DFT results

* In3NP2 in Imm2, #44: LDA cell volume per atom 21 Å3/atom
* gamma′-tetrairon mononitride in Pm-3m, #221: r²SCAN cell volume per atom 11 Å3/atom [measured: Fe4N (P-43m): volume = 10.89 Å³/atom (diffraction)]
* ScGe2GaSeS4 in Cm, #8: LDA cell volume per atom 20 Å3/atom
* Ti2Zn2InGa intermetallic in P-6m2, #187: PET-OMAD-S (machine-learned potential) cell volume per atom 16 Å3/atom
* ordered GaSe0.25S0.75 in Cm, #8: rVV10 cell volume per atom 23 Å3/atom
* In4AlAs4Sb in R3m, #160: rev-vdW-DF2 cell volume per atom 30 Å3/atom
* NaRhSe2 (sodium rhodium selenide) in R3m, #160: mBEEF cell volume per atom 20 Å3/atom
* SrAl2Si2O8 (strontium aluminosilicate) in P-3, #147: PBEsol cell volume per atom 14 Å3/atom
* LiRuF6 (lithium ruthenium fluoride) in R-3, #148: HISS cell volume per atom 14 Å3/atom
* BiSb3S4Te2 in Pm, #6: rVV10 cell volume per atom 29 Å3/atom
* In2MnHgF6 (indium manganese mercury fluoride) in Fm-3m, #225: PBEsol cell volume per atom 18 Å3/atom
* Mg4P6As12S in I-43m, #217: PBEsol cell volume per atom 26 Å3/atom
* MgZn2CdS2Se2 in Pm: r²SCAN cell volume per atom 23 Å3/atom
* VNi2Ag intermetallic in P4/mmm, #123: r2SCAN+rVV10 cell volume per atom 13 Å3/atom
* Fe6GaGe (iron gallium germanide) in P4/mmm, #123: r2SCAN+rVV10 cell volume per atom 12 Å3/atom
* Zr4RuPd intermetallic in P4/mmm, #123: SevenNet-l3i5 (machine-learned potential) (remark: doubtful: it relaxed to a cell whose proportions differ from the given one's by over 8%) cell volume per atom 20 Å3/atom